First-principles data

Rb2CdHfS4 (P-6m2, #187) by PBE (remark: doubtful: the average over energy may be far from the value at the Fermi level itself, and can even change the other way) -> mean density of states in a window of roughly ±0.2 eV centred on EF 0.445 states/eV per atom
MnSnO3 (manganese metastannate) (R3c, #161) by PBEsol -> volume per atom 11.7 Å^3/atom [experiment: MnSnO3 (R-3): volume 12.02 Å³/atom (diffraction)]
CrCo3Ge2O8 (Imma, #74) by PBE+U -> heat of formation -1.72 eV per atom
Ge3C (P-4m2, #115) by PET-OMAD-S (machine-learned potential) (remark: without LO-TO splitting) -> highest optical phonon frequency at Γ 582 cm⁻¹
PbTi2SnO6 (P4/mmm, #123) by HSE03 -> calculated minimum direct energy gap 2.082 eV
Cs2AgBiCl6 double perovskite (Fm-3m), -2.4% biaxial strain in the (111) plane by r²SCAN -> electron effective mass m* 0.39 m0
Zn2SnGeN4 (Pc, #7), -0.75% strain applied along the [001] axis by PBE -> volume per atom 12.8 Å^3/atom
Ba3Ti2SnO9 (Amm2) by r²SCAN+rVV10 (remark: doubtful: it includes the strain energy of another functional's geometry) -> heat of formation -3.21 eV per atom
TiAuCu2 (P4/mmm, #123), (001) biaxial strain, ε = -2% by PBEsol -> a-axis lattice constant 3.081 Å, c 5.853 Å, ρ_calc 11.11 g/cm3, average nearest-neighbor distance 2.617 Å, shortest Ti–neighbor distance in the first coordination shell 2.608 Å, maximum first-shell bond length around titanium 3.081 Å
Ti5V3Si8 (Cmmm, #65), +3% strain applied along the [001] axis by r²SCAN -> mean density of states in a window of roughly ±0.4 eV centred on EF 0.657 states/eV per atom
MgZnO2 (P3m1, #156) by PBE -> heat of formation -2.05 eV per atom
CaFe2PAs (I4mm, #107) by MACE-MPA-0 (machine-learned potential) -> heat of formation -0.69 eV per atom